First-principles data

[SevenNet-0 (machine-learned potential)] Sn2Co (I4/mcm, tetragonal), uniaxially strained by +1% along [100]: volume = 18.6 Å³/atom; vs experiment: unstrained Sn2Co (I4/mcm): volume = 18.42 Å³/atom (diffraction)
[HSE06] In (Pm-3n, cubic): calculated band gap = 0.00 eV; vs experiment: In (I4/mmm): band gap = 0 eV (a metal, no gap)
[r2SCAN+rVV10] 1T-VTe2: volume = 26.0 Å³/atom; vs experiment: VTe2 (C2/m): volume = 24.47 Å³/atom (diffraction)
[r²SCAN] Cr3GeP (Cmcm, orthorhombic) (remark: doubtful: it includes the strain energy of another functional's geometry): formation energy = 0.17 eV/atom
[PBEsol] FeTlH6 (R-3, rhombohedral) (remark: not the ground state): volume = 8.3 Å³/atom
[MS-B86bl] Ir4TaCa2Si3 (P-4m2, tetragonal): density of states within about 0.2 eV of the Fermi level = 0.572 states/eV per atom
[PET-OMat-S (machine-learned potential)] SnRuLa3 (Pm-3m, cubic), under an applied pressure of 2 GPa: volume = 31.2 Å³/atom
[AM05] alpha-Li3N: volume = 11.0 Å³/atom; vs experiment: volume = 11.36 Å³/atom (diffraction)
[r2SCAN+SOC] Na2WF6 (Immm): density of states within about 0.2 eV of the Fermi level = 0.924 states/eV per atom
[r²SCAN] Co2ReSi (Fm-3m, cubic) (remark: doubtful): volume = 12.1 Å³/atom
[LDA] Sn4CuAuPd2 (P-31m, trigonal) (remark: doubtful: it includes the strain energy of another functional's geometry): energy relative to the P-3m1 order = 11.89 meV/atom
[vdW-DF-C09] Sc4In3N7 (I4/mmm), I4/mmm order with 38% unlike pairs (remark: doubtful: it includes the strain energy of another functional's geometry): energy relative to the I4mm order = -4.209 meV/atom
[PBEsol] Fe3Ta2Zr (P4/mmm, tetragonal), ε_biax = +2.4% in the (001) plane, all other strains zero: mean distance to the nearest neighbour = 2.656 Å, shortest distance from Fe to its first shell of neighbours = 2.614 Å, longest distance from Fe to its first shell of neighbours = 3.115 Å
[HSE06] InLiCs2Cl6 (Fm-3m, cubic): calculated band gap = 4.34 eV
[PBEsol+DMFT] NiPtCo6 (C2/m, monoclinic), uniaxially strained by -2.4% along [100]: largest lasting moment of a d shell in the paramagnet = 0.890 μB, largest instantaneous moment of a d shell = 1.651 μB, mass enhancement of the quasiparticles = 2.347
[r²SCAN] SnInAl2Cu2Sc2 (Cmmm, orthorhombic), biaxially strained by +1.5% in the (100) plane: volume = 18.1 Å³/atom
[PET-OMAD-S (machine-learned potential)] Ba4SbI5 (Immm, orthorhombic): volume = 46.8 Å³/atom
[MS2] SnGe2STe2 (P-3m1, trigonal): volume = 25.0 Å³/atom
[PBEsol] CrW3O12 (Cm, monoclinic), ε_biax = +3% in the (001) plane, all other strains zero: energy relative to the unstrained cell = 19.20 meV/atom, mean in-plane stress, positive in tension = 7.184 GPa
[r2SCAN+D3(BJ)] HgI (I4/mmm), at 2 GPa: volume = 32.7 Å³/atom; vs experiment: HgI (I4/mmm) at ambient pressure: volume = 35.39 Å³/atom (diffraction)
[HSE06] NiMnTe2O8 (P-3m1, trigonal) (remark: doubtful: the cell is unstable against strain in DFT): elastic constant C11 = 138.7 GPa, elastic constant C12 = 184.9 GPa, elastic constant C13 = 57.23 GPa, elastic constant C33 = 212.4 GPa, elastic constant C44 = 22.39 GPa
[SCAN] Al3Ni2Nb (P4/mmm, tetragonal): volume = 13.2 Å³/atom
[LDA] GeSSe (P2, monoclinic): formation energy = -0.26 eV/atom
[r²SCAN] MnSr3N3 (P6_3/m, hexagonal), biaxially strained by -0.5% in the (0001) plane: volume = 19.0 Å³/atom